Calculated properties

ordered Sc0.5Al0.25In0.25N in Pmm2, orthorhombic | PBEsol | mass per unit volume: 5.471 g/cm^3 | average nearest-neighbor distance: 2.168 Å | a: 3.138 Å | unit cell dimension b: 4.472 Å | cell length c: 6.224 Å | mean bond length between the Al site and its 6 nearest neighbours: 2.170 Å
YAl7N8 in P3m1, trigonal | PBEsol | mass per unit volume: 3.598 g/cm^3 | average nearest-neighbor distance: 1.916 Å | a: 3.176 Å | cell length c: 20.59 Å | mean bond length between the Y site and its 4 nearest neighbours: 2.158 Å
AgVP2 in R-3m, rhombohedral | PBEsol | mass per unit volume: 6.248 g/cm^3 | average nearest-neighbor distance: 2.482 Å | a: 2.945 Å | cell length c: 23.44 Å | mean bond length between the V site and its 6 nearest neighbours: 2.367 Å
ordered PbZr0.5Hf0.5Se3 in Cm, monoclinic | PBEsol | mass per unit volume: 6.179 g/cm^3 | average nearest-neighbor distance: 2.589 Å | unit cell dimension b: 9.350 Å | cell length c: 5.263 Å | cell angle beta (conventional cell): 98.64 deg | mean bond length between the Hf site and its 4 nearest neighbours: 2.572 Å
GaAlSb2 in P3m1 | PBEsol | mass per unit volume: 4.879 g/cm^3 | average nearest-neighbor distance: 2.656 Å | a: 4.329 Å | cell length c: 21.41 Å | mean bond length between the Sb site and its 4 nearest neighbours: 2.659 Å
TaVCo4 in F-43m, cubic, uniaxial strain ε = -3.6% along [001] | PBEsol | mass per unit volume: 11.29 g/cm^3 | average nearest-neighbor distance: 2.391 Å | shortest bond length from V to its first coordination sphere: 2.623 Å | longest V–neighbour distance in the first coordination sphere: 2.818 Å | mean transverse strain ε_trans: 1.234 %
NiMo in P4/mmm | PBEsol | mass per unit volume: 10.11 g/cm^3 | average nearest-neighbor distance: 2.600 Å | a: 2.600 Å | cell length c: 3.759 Å | mean bond length between the Mo site and its 12 nearest neighbours: 2.619 Å
Te3O5Se4 in Amm2, orthorhombic | rev-vdW-DF2 | mass per unit volume: 4.633 g/cm^3 | average nearest-neighbor distance: 2.092 Å | a: 3.830 Å | unit cell dimension b: 7.816 Å | cell length c: 18.65 Å | mean radius of the first coordination shell around the tellurium site: 1.991 Å
SrSnF4 in P4/nmm, tetragonal | rev-vdW-DF2 | mass per unit volume: 4.907 g/cm^3 | average nearest-neighbor distance: 2.280 Å | a: 4.314 Å | cell length c: 10.27 Å | mean bond length between the Sr site and its 4 nearest neighbours: 2.483 Å; vs experimental value: a = 4.175, c = 11.448 Å (tetragonal)
Ga3PAsSb in Imm2, orthorhombic | PBEsol | mass per unit volume: 5.124 g/cm^3 | average nearest-neighbor distance: 2.455 Å | a: 4.060 Å | unit cell dimension b: 4.061 Å | cell length c: 17.17 Å | mean bond length between the Ga site and its 4 nearest neighbours: 2.486 Å
LaSi2 in P6/mmm | PBEsol | mass per unit volume: 5.159 g/cm^3 | average nearest-neighbor distance: 2.647 Å | a: 4.106 Å | cell length c: 4.301 Å | mean bond length between the Si site and its 3 nearest neighbours: 2.370 Å; vs experimental value: LaSi2 (I41/amd): density = 5.1 g/cm³
Na4CdTl3 in P-4m2 | PBE | mass per unit volume: 6.213 g/cm^3 | average nearest-neighbor distance: 3.274 Å | a: 5.338 Å | cell length c: 7.669 Å | mean bond length between the Cd site and its 8 nearest neighbours: 3.269 Å
HCrO2 in Pnma, orthorhombic | r2SCAN | mass per unit volume: 4.334 g/cm^3 | average nearest-neighbor distance: 1.387 Å | a: 9.811 Å | unit cell dimension b: 2.988 Å | cell length c: 4.443 Å | smallest separation between any chromium atom and another atom: 1.956 Å; vs experimental value: density = 4.286 g/cm³ (bracewellite, X-ray density), a = 9.86 Å (powder, X-ray diffraction, on the paper's own axes)
ordered In0.25Al0.75Sb in Pm, monoclinic | PBE | mass per unit volume: 4.478 g/cm^3 | average nearest-neighbor distance: 2.713 Å | a: 7.347 Å | unit cell dimension b: 4.459 Å | cell length c: 7.729 Å | cell angle beta (conventional cell): 90.01 deg
CsPbI3 in Amm2, orthorhombic | PBEsol | mass per unit volume: 5.093 g/cm^3 | average nearest-neighbor distance: 3.300 Å | a: 6.369 Å | unit cell dimension b: 12.15 Å | cell length c: 12.15 Å | smallest separation between any lead atom and another atom: 3.150 Å
ordered Sn0.25Ge0.75O2 in C2, monoclinic | PBEsol | mass per unit volume: 4.228 g/cm^3 | average nearest-neighbor distance: 1.774 Å | a: 6.954 Å | unit cell dimension b: 6.964 Å | cell length c: 7.536 Å | cell angle beta (conventional cell): 90.14 deg
CsCl-type LiPb, uniaxial strain ε = -2.4% along [110] | PBEsol | mass per unit volume: 8.344 g/cm^3 | average nearest-neighbor distance: 2.993 Å | shortest bond length from Li to its first coordination sphere: 2.993 Å | longest Li–neighbour distance in the first coordination sphere: 3.058 Å | mean transverse strain ε_trans: 0.723 %
La2BiF2Cl in P4mm, tetragonal | PBE | mass per unit volume: 6.675 g/cm^3 | average nearest-neighbor distance: 2.767 Å | a: 4.415 Å | cell length c: 7.152 Å | mean bond length between the Bi site and its 5 nearest neighbours: 3.257 Å
ZrRh3B2 in P6/mmm | PBE | mass per unit volume: 9.147 g/cm^3 | average nearest-neighbor distance: 2.326 Å | a: 5.374 Å | cell length c: 3.060 Å | mean bond length between the Rh site and its 4 nearest neighbours: 2.179 Å
Li3BiTe3 in R3c, rhombohedral | PBEsol | mass per unit volume: 5.323 g/cm^3 | average nearest-neighbor distance: 2.755 Å | a: 12.20 Å | cell length c: 8.891 Å | mean bond length between the Te site and its 5 nearest neighbours: 2.800 Å
P2S5 in Fdd2 | PBEsol | mass per unit volume: 2.149 g/cm^3 | average nearest-neighbor distance: 2.001 Å | a: 9.666 Å | unit cell dimension b: 21.11 Å | cell length c: 6.735 Å | mean radius of the first coordination shell around the sulfur site: 2.088 Å; vs experimental value: P2S5 (P-1): density = 2.03 g/cm³ (given as relative density)
HgCl in Fm-3m, cubic | r2SCAN+D3(BJ) (remark: doubtful) | mass per unit volume: 7.625 g/cm^3; vs experimental value: HgCl (calomel, tetragonal, I4/mmm): density = 7.15 g/cm³
TiTa2NbO8 in Immm | PBEsol | mass per unit volume: 7.654 g/cm^3 | average nearest-neighbor distance: 2.009 Å | a: 5.883 Å | unit cell dimension b: 6.782 Å | cell length c: 6.858 Å | mean bond length between the Ta site and its 6 nearest neighbours: 2.026 Å
ordered HgS0.5Te0.5 in P-4m2, tetragonal | PBEsol | mass per unit volume: 7.788 g/cm^3 | average nearest-neighbor distance: 2.644 Å | a: 4.397 Å | cell length c: 6.186 Å | mean bond length between the Hg site and its 4 nearest neighbours: 2.691 Å